Compound & Space group & System & Method & Remark & Result & experiment \\
\hline
trigonal Te & P3121 & -1.5% uniaxial strain along [11-20] & PBE+D3(BJ) & - & mean atomic volume 31.5 Å³ per atom & unstrained Te (P3121): volume = 33.94 Å³/atom (diffraction) \\
MgHfTa$_{2}$O$_{8}$ & #3 & - & MACE-MPA-0 (machine-learned potential) & - & formation enthalpy -3.22 eV/atom & - \\
Fe$_{2}$HfSi$_{2}$ & #57 & under biaxial strain of -4.5% in the (100) plane & GGA-PBE & - & maximum first-shell bond length around hafnium 3.256 angstrom; out-of-plane strain ε$_{⊥}$ for the (100) orientation 3.271 % & - \\
GeBi$_{2}$Te$_{4}$ & #166 & - & GFN1-xTB (tight binding) & - & mean atomic volume 28.1 Å³ per atom & volume = 29.61 Å³/atom (diffraction) \\
ordered Hf$_{0.5}$Ti$_{0.5}$VO$_{4}$ & #6 & - & r²SCAN & doubtful: it includes the strain energy of another functional's geometry & formation enthalpy -2.99 eV/atom & - \\
PtSe$_{2}$ & #205 & P = 3 GPa & WC & - & DOS within ~0.4 eV of E$_{F}$ 0.566 states/eV per atom & - \\
fluorite-type CoSi2 & Fm-3m & - & PW91 & - & lowest optical phonon frequency at Γ (imaginary shown as negative) 319.3 cm^-1 & - \\
ordered Ge$_{0.25}$Si$_{0.75}$C & #160 & P = 15 GPa & GGA-PBE & - & mean atomic volume 10.3 Å³ per atom & - \\
ordered AlP$_{0.5}$As$_{0.5}$ & #160 & under biaxial strain of +0.75% in the (11$\bar{2}$0) plane & GGA-PBEsol & - & strain energy per atom 1.168 meV per atom; mean in-plane normal stress in the tension-positive convention 1.193 GPa & - \\
ordered TlI$_{0.5}$Br$_{0.5}$ & #123 & - & SevenNet-0 (machine-learned potential) & - & lowest optical phonon frequency at Γ (imaginary shown as negative) -43.17 cm^-1 & - \\
ordered Mg$_{0.5}$Zn$_{0.5}$O & #156 & (0001)-plane biaxial strain: +1.6%, cell clamped out of plane & MACE-MPA-0 (machine-learned potential) & - & strain energy per atom 5.754 meV per atom; mean in-plane normal stress in the tension-positive convention 4.422 GPa & - \\
Ca6PSbCl6 & P4/mmm & - & GGA-PBE & without LO-TO splitting & highest-frequency Γ mode without LO–TO splitting 307 cm^-1 & - \\
InGa3TeSe3 & P3m1 & +2% uniaxial strain along [11-20] & r2SCAN+D4 & - & strain energy per atom 2.520 meV per atom; uniaxial stress σ (positive in tension) 1.454 GPa & - \\
B6N5As & P-62m & - & DFT-LDA & - & calculated E$_{g}$^dir 0.599 eV & - \\
InAl3O6 & C2/m & - & MACE-MPA-0 (machine-learned potential) & - & formation enthalpy -2.71 eV/atom & - \\
InGaO$_{3}$ & #155 & under biaxial strain of -0.5% in the (11$\bar{2}$0) plane & optB88-vdW & - & electron effective mass 0.16 m0 & - \\
TiNbC2 & P4/mmm & - & GGA-PBE & - & unit cell dimension a 3.127 angstrom; c-axis lattice parameter 4.399 angstrom; calculated density 6.360 g/cm^3; average distance from each atom to its closest neighbor 2.200 angstrom & - \\
cubic K2SnBr6 & Fm-3m & - & GLLB-SC & - & calculated E$_{g}$^dir 2.688 eV & - \\
PbSi$_{5}$C$_{6}$ & #156 & (10$\bar{1}$0)-plane biaxial strain: +1.6%, cell clamped out of plane & GFN1-xTB (tight binding) & - & calculated band-gap energy 1.52 eV & - \\
Au$_{2}$PbS$_{3}$ & #9 & - & GGA-PBE & - & mean atomic volume 35.1 Å³ per atom & - \\
hexagonal BaVSe3 & P63/mmc & -1.5% biaxial strain in the (0001) plane & MACE-MPA-0 (machine-learned potential) & - & strain energy per atom 2.856 meV per atom; mean in-plane normal stress in the tension-positive convention -1.260 GPa & - \\
NbSi$_{3}$C$_{2}$Ge$_{2}$ & #38 & - & GFN1-xTB (tight binding) & doubtful: it relaxed to a cell whose proportions differ from the given one's by over 8% & lowest optical phonon frequency at Γ (imaginary shown as negative) 39.40 cm^-1 & - \\
halite (NaCl) & - & P = 1 GPa & HSE06@PBE & - & calculated E$_{g}$^dir 6.658 eV & NaCl (Fm-3m) at ambient pressure: band gap = 9.0 eV (approximate, optical absorption) \\
Ti$_{2}$Ta$_{2}$Co$_{5}$Ni & #123 & - & GGA-PBE & - & net spin moment 0.35 μ_B/atom & - \\
NaIn$_{3}$ & #221 & - & LDA (VWN) & - & calculated band-gap energy 0.00 eV & - \\
ordered Ru$_{2}$As$_{0.5}$P$_{0.5}$ & #99 & - & GGA-PBEsol & - & DOS within ~0.2 eV of E$_{F}$ 1.122 states/eV per atom & - \\
TaWCo$_{6}$ & #123 & under biaxial strain of +1.6% in the (001) plane & GGA-PBEsol & - & calculated band-gap energy 0.00 eV & - \\
Ba$_{2}$SrPbO & #123 & (001)-plane biaxial strain: +3.6%, cell clamped out of plane & PET-MAD-S 1.6 (machine-learned potential) & - & lowest optical phonon frequency at Γ (imaginary shown as negative) 41.49 cm^-1 & - \\
FeBN$_{2}$ & #164 & P = 2 GPa & r2SCAN+rVV10 & - & DOS within ~0.2 eV of E$_{F}$ 0.421 states/eV per atom & - \\
wurtzite ZnS & - & - & GW (G₀W₀@PBE) & - & calculated band-gap energy 3.21 eV & band gap = 3.91 eV (2H, 2 K, gap at Gamma) \\
Re$_{2}$N$_{3}$F$_{3}$ & #5 & - & GGA-PBEsol & - & formation enthalpy -0.84 eV/atom & - \\
Pt & #225 & - & GGA-PBE & - & mean atomic volume 15.6 Å³ per atom & volume = 15.09 Å³/atom (diffraction) \\